DFT results

Within MS-B86bl, Fe-site Pb in L12 FePd3 (Pm-3m) (1 out of 8) is found to have an electronic density of states near the Fermi level (within about 0.4 eV) of 0.772 states/eV per atom, an electron spin polarization in an energy window around EF of -34.93 % and a maximum local spin moment of 3.455 μ_B.
The (001) face of orthorhombic Ti2TaCo3 (Imma) (17.6 Å thick layer) was studied in r²SCAN, where its surface energy equals 2.51 J/m^2.
Within r²SCAN, Y-site Sc (site 2 of 4) in orthorhombic Y6PdNi (Pmc21) (1 out of 24) is found to have a calculated gap between the highest occupied and lowest unoccupied levels of 0.000 eV.
The (110) face of tetragonal PdNi2Al3 (P4/mmm) (4.1 Å thick layer) was studied in HSE, where its electronic density of states near the Fermi level (within about 0.2 eV) equals 0.409 states/eV per atom.
Ba-site Lu in cubic BaSnO3 (1 out of 8) was studied in r²SCAN, where its a-axis length equals 4.146 angstrom and its volumetric strain based on volume per atom equals 1.078 %.
Nb substituting for Ti in TiRhZn (P-3m1) (1 in 12) was studied in MACE-MPA-0 (machine-learned potential), where its substitutional energy equals 0.79 eV.
monoclinic Mn6AlGa2B6 (C2/m) was studied in PBEsol+DMFT, where its largest long-lived d-shell local moment in the paramagnetic state equals 0.533 μ_B, its largest instantaneous d-shell magnetic moment equals 1.919 μ_B and its quasiparticle mass enhancement equals 1.669.
Within MACE-MPA-0 (machine-learned potential), hexagonal Co3Ni3Cu (P63/m) is found to have an incompressibility of 188 GPa.
Within TASK, the (100) face of orthorhombic Hg2SeTe (Pmn21) (13.4 Å thick layer) is found to have a calculated electronic band gap of 0.84 eV.
rhombohedral Y2MnSe3S (R-3m) was studied in PET-OMat-S (machine-learned potential), where its incompressibility equals 55 GPa.
Within HSE, tetragonal TlCuSe (P4/nmm) is found to have a calculated maximum gap around the Fermi energy of 0.432 eV and a calculated gap between the highest occupied and lowest unoccupied levels of 0.432 eV. As measured, TlCuSe (P4/nmm) has a band gap of 0.56 eV (polycrystal, doped, Arrhenius fit of Hall carrier density).
Within HSE, a neutral Zr monovacancy (site 2 of 2) in rhombohedral Hf2Zr2MoC5 (R3m) (pure-element reservoirs, 30-atom supercell) (remark: doubtful: it includes the strain energy of another functional's geometry) is found to have an E_f of 10.40 eV.
A thin film exposing the (100) face of Ba6CaMg (thickness ≈ 10 Å, indexed as {110} in the underlying tetragonal cell, Y substituted for the outermost Ca) was studied in LDA, where its work function φ equals 2.60 eV.
Within HSE, a thin film exposing the (0001) face of Ba2NiF6 (about 9 Å thick, orientation given in the ordered crystal's axes, with strontium in place of the outermost barium) is found to have a maximum local spin moment of 1.771 μ_B.
Within HSE03, a neutral Ta monovacancy (next to 6 Mo and 8 Ta) in rhombohedral Ta3Mo2 (R-3m) (simulation box of 35 atoms) is found to have an electronic density of states near the Fermi level (within about 0.4 eV) of 0.737 states/eV per atom.
A neutral Ta vacancy (site 1 of 2) in Ta4VMoC4 (P-1) (30-atom cell, from the pure elements) was studied in HSE (remark: doubtful: it includes the strain energy of another functional's geometry), where its E_f equals 3.87 eV.
Within SCAN, a neutral Al vacancy (site 4 of 6) in Al8As3Sb5 (Pm) (64-atom cell, from the pure elements) (remark: doubtful: it includes the strain energy of another functional's geometry) is found to have an E_f of 3.18 eV.
Within r²SCAN, a neutral In-on-P antisite (next to 1 P) in rhombohedral InGaP2 (R-3m) (simulation box of 32 atoms) is found to have an average outward relaxation of the first-neighbor shell around the defect of 0.222 angstrom and a maximum change in position of a host atom of 0.238 angstrom.
Within optB88-vdW, the (11-20) surface of WMoGe2 (P-6m2) (9.5 Å film) is found to have a calculated electronic band gap of 0.00 eV.
The (100) face of orthorhombic YInO3 (8.7 Å thick layer) was studied in MACE-MPA-0 (machine-learned potential), where its surface energy equals 1.19 J/m^2.
Within r2SCAN+D3(BJ), neutral H in an interstitial position in trigonal Zr2TiVS8 (P-3m1) (simulation box of 36 atoms) (remark: doubtful: the cells may differ in a second way, such as a distortion that only some of them made, so their differences needn't come from the stated change) is found to have a maximum change in position of a host atom of 0.217 angstrom.
Cd4ZnSSe4 (Imm2) was studied in Stillinger-Weber (force field), where its average volume per atom equals 26.1 Å³ per atom.
Within r²SCAN, the (010) face of monoclinic La3Al4Ge2 (C2/m) (4.3 Å thick layer) is found to have an electronic density of states near the Fermi level (within about 0.2 eV) of 0.527 states/eV per atom.
Au-site Pd in orthorhombic AuCu (Pmma) (1 out of 16) was studied in GGA-PBEsol, where its electronic density of states near the Fermi level (within about 0.4 eV) equals 0.284 states/eV per atom.